Computed values

wurtzite zinc oxide
functional: PET-OMAD-S (machine-learned potential)
atomic volume: 11.8 Å^3/atom
expt.: volume = 11.90 Å³/atom (298 K, diffraction)

AlB2As3 [P-6m2, #187]
functional: PBE+D3(BJ)
atomic volume: 17.5 Å^3/atom